First-principles data

cubic SiO2 (space group Fd-3m, No. 227) / PBEsol+D3(BJ) / calculated minimum direct band gap: 5.462 eV [observed: SiO2 (P42/mnm): optical gap 8.75 eV (single crystal, 290 K, optical absorption threshold)]
rhombohedral ordered GeS0.5Se0.5 (space group R-3m, No. 166) / LDA (remark: doubtful: it includes the strain energy of another functional's geometry) / formation energy from the elements: -0.28 eV atom⁻¹